Calculated properties

1. TiRuPtSi₂ (No. 119), in the unit cell of ZrRuPtSi₂: GGA-PBEsol average distance from each atom to its closest neighbor 2.470 Å, average Ti-site bond length (16 nearest neighbors) 3.088 Å
2. NiAs-type SnCu, uniaxial ε_[0001] = +2%, ε_⊥ = 0: GGA-PBEsol phonon-induced electrical resistivity parallel to the basal plane at 300 K 5.376 μΩ-cm, phonon-induced electrical resistivity in the c direction at 300 K 7.205 μΩ-cm, electron-phonon mass enhancement parameter λ 0.339, electron mean free path at 300 K 15.89 nm
3. defect chalcopyrite HgGa2S4 (I-4): GGA-PBEsol enthalpy of formation -0.58 eV per atom
4. RuNiAl2 (P4/mmm): GGA-PBEsol (remark: without LO-TO splitting) maximum zone-center phonon frequency (no LO-TO splitting) 387 1/cm
5. w-BN (No. 186), at 2.5 gigapascals: GGA-PBE hole conductivity effective mass (directional harmonic mean) 0.696 m_0
6. CuAl₂ (No. 164): rSCAN volume per atom 14.3 Å3/atom; vs measured: CuAl2 (I4/mcm): volume = 14.96 Å³/atom (diffraction)
7. MgCN₂ (No. 166): r²SCAN density 2.472 g/cm3, average distance from each atom to its closest neighbor 1.467 Å, a-axis length 3.255 Å, lattice constant c 14.13 Å, average Mg-site bond length (6 nearest neighbors) 2.193 Å; vs measured: a = 3.273, c = 14.128 Å (powder X-ray diffraction)
8. BaMg₂BiAs (No. 12): GGA-PBEsol volume per atom 29.7 Å3/atom
9. Mg7Zn (P-6m2): r²SCAN volume per atom 21.0 Å3/atom
10. NaTl-type LiZn: r²SCAN electron-phonon resistivity at 300 K 7.2 μΩ-cm
11. RbBr (No. 225), in the unit cell of RbI: GGA-PBEsol calculated smallest direct gap 3.839 eV; vs measured: unstrained RbBr (rocksalt, Fm-3m): band gap = 7.4 eV
12. TlI (No. 63): r²SCAN density 6.849 g/cm3, average distance from each atom to its closest neighbor 3.345 Å, a-axis length 4.668 Å, unit-cell edge length b 13.10 Å, lattice constant c 5.256 Å, average Tl-site bond length (7 nearest neighbors) 3.604 Å; vs measured: density = 7.09 g/cm³ (yellow), a = 4.582, b = 12.92, c = 5.251 Å (diffraction, on the paper's own axes)
13. CdAlInSe4 (I-4): rSCAN (remark: doubtful: it includes the strain energy of another functional's geometry) formation energy referenced to the I4̄ phases of CdAl₂Se₄ and CdIn₂Se₄ 0.386 meV/atom
14. hcp La (P63/mmc): r²SCAN+SOC calculated VBM–CBM gap 0.00 eV; vs measured: La (Fm-3m): band gap = 0 eV (a metal, no gap)
15. gamma-CuBr (F-43m), at 0.5 GPa: GGA-PBEsol (remark: without LO-TO splitting) maximum zone-center phonon frequency (no LO-TO splitting) 149 1/cm; vs measured: CuBr (F-43m) at ambient pressure: highest zone-centre phonon = 138 cm⁻¹ (single crystal, 80 K, Raman)
16. RhPtCu2 (P4/mmm): r²SCAN density of states within about 0.2 eV of the Fermi energy 0.901 states/eV per atom, average electron speed at the Fermi level 3.155 10⁵ m/s, electron spin polarization in an energy window around E_F -66.78 %, largest local magnetic moment (spin contribution) 0.941 μB
17. InN (No. 216): GFN1-xTB (tight binding) Vickers hardness H_V from an empirical formula 4.651 GPa, polycrystalline P-wave velocity 4.393 km/s, transverse elastic wave velocity in the polycrystal 2.239 km/s, Debye temperature (elastic) 288.2 K; vs measured: InN (P63mc): Vickers hardness = 11.2 GPa, Debye temperature = 660 K (298 K)
18. B2 BeRh: DFT-LDA volume per atom 10.2 Å3/atom
19. Al₂NP (No. 166): DFT-LDA density of states within about 0.2 eV of the Fermi energy 0.205 states/eV per atom, average electron speed at the Fermi level 8.242 10⁵ m/s
20. O3-NaRhO₂, +2% biaxial strain parallel to (0001): GGA-PBEsol volume per atom 11.0 Å3/atom; vs measured: unstrained NaRhO2 (R-3m): volume = 10.75 Å³/atom (diffraction)
21. Ni3Sn (P63/mmc): GGA-PBE (remark: doubtful) density of states within about 0.2 eV of the Fermi energy 0.591 states/eV per atom
22. rutile SnO₂ (No. 136), -0.8% biaxial strain parallel to (001): GGA-PBEsol a-axis length 4.737 Å, lattice constant c 3.240 Å, density 6.884 g/cm3, average distance from each atom to its closest neighbor 2.054 Å, min. O–1NN distance 2.054 Å, longest O–neighbour distance in the first coordination sphere 2.075 Å; vs measured: unstrained SnO2 (cassiterite, P42/mnm): density = 6.992 g/cm³ (299 K, X-ray diffraction); unstrained SnO2 (rutile, P42/mnm): a = 4.737, c = 3.186 Å (low temperature)
23. TiSi₂C₃ (No. 119), biaxially strained by +3% in the (001) plane, cell otherwise fixed: GLLB-SC (remark: doubtful) electron effective mass m* 2.09 m_0
24. ordered ZnSe₀.₅Te₀.₅ (No. 115), biaxially strained by -3.6% in the (001) plane, cell otherwise fixed: MACE-MPA-0 (machine-learned potential) strain-induced change in total energy 25.48 meV/atom, average in-plane stress (tensile positive) -4.586 GPa
25. K3BrO (Pm-3m): GGA-PBE calculated VBM–CBM gap 0.90 eV
26. Y₂HfB₆ (No. 166): r²SCAN density of states within about 0.4 eV of the Fermi energy 0.245 states/eV per atom
27. ordered Cd₀.₅Hg₀.₅S (No. 115): GGA-PBEsol (remark: without LO-TO splitting) maximum zone-center phonon frequency (no LO-TO splitting) 279 1/cm
28. Nb2TiC3 (P-3m1), on the lattice of Hf2TiC3: GGA-PBEsol (ρλ)_c 9.307 10⁻¹⁶ Ω m²
29. BeZnS₂ (No. 156), -1.5% biaxial strain parallel to (0001): HSE06@PBE calculated VBM–CBM gap 4.08 eV
30. HfZrCN (No. 156): GGA-PBEsol density of states within about 0.2 eV of the Fermi energy 0.316 states/eV per atom, average electron speed at the Fermi level 5.115 10⁵ m/s, VRH shear modulus G 155.6 GPa, Hill Young's modulus E_H 386.4 GPa, c11 479.0 GPa, c12 153.9 GPa
31. Nb₂CAs MAX phase: rSCAN density of states within about 0.2 eV of the Fermi energy 0.340 states/eV per atom
32. WTiC2 (Pmm2): GGA-PBEsol Hill-averaged Poisson ratio 0.296, polycrystalline P-wave velocity 6.838 km/s, transverse elastic wave velocity in the polycrystal 3.682 km/s, Debye temperature (elastic) 560.5 K